DFT results

NaGaO2 (sodium gallate) (space group #166); r2SCAN; volume 10 Å3/atom; vs lab value: NaGaO2 (Pna21): volume = 13.12 Å³/atom (diffraction)
YOBr (yttrium oxybromide) (space group #129); rev-vdW-DF2; volume 20 Å3/atom
Ba2ScGaO5 (barium scandium gallium oxide) (space group #63); r2SCAN; volume 15 Å3/atom
K2LiP (potassium lithium phosphide) (space group #194); r2SCAN+rVV10; volume 27 Å3/atom
KIO3 (potassium iodate) (space group #198); r2SCAN+rVV10; volume 19 Å3/atom; vs lab value: KIO3 (P1): volume = 17.78 Å³/atom (diffraction)
Na3PO4 (trisodium phosphate) (space group #161); r2SCAN; volume 12 Å3/atom
ScIr2B2 (scandium iridium boride) (space group #70); r2SCAN; volume 14 Å3/atom
AcPdSi3 (actinium palladium silicide) (space group #107); r2SCAN; volume 19 Å3/atom